[DFT (r2SCAN)] ordered Na0.5Li0.5Se (P63/mmc, #194), on the lattice of NaLiS2: electron effective mass = 0.48 electron masses
[PET-MAD-S 1.6 (machine-learned potential)] Al3PAsSb (P3m1), -3% biaxial strain in the (0001) plane: volume = 23 Å³ per atom
[PET-OMat-S (machine-learned potential)] Si3P4 (P63/m, #176), at 4 GPa: volume = 21 Å³ per atom
[DFT (PBE)] SnSi2O6 (C222, #21): lattice constant a = 5.264 Å, lattice constant b = 9.621 Å, lattice constant c = 5.923 Å, density = 2.999 g/cm³, mean distance to the nearest neighbour = 1.669 Å
[DFT (PBE)] lanthanum neodymium hydride (LaNdH6) (R-3m, #166), -2% uniaxial strain along [11-20]: lattice constant c = 18.96 Å, density = 5.930 g/cm³, mean distance to the nearest neighbour = 2.334 Å, shortest distance from H to its first shell of neighbours = 2.323 Å, longest distance from H to its first shell of neighbours = 2.767 Å, mean transverse strain = 0.565 %
[DFT (PBEsol)] Sn2GeMgO4, isolated sheet (remark: doubtful): ionization energy = 4.6 eV
[PET-OMAD-S (machine-learned potential)] In2AlP2Bi (P3m1, #156) (remark: without LO-TO splitting): highest zone-center phonon = 400 cm⁻¹
[DFT (r2SCAN)] Mg3P2 (P-3m1): volume = 19 Å³ per atom; vs measured: Mg3P2 (Pn-3m): volume = 20.75 Å³/atom (diffraction)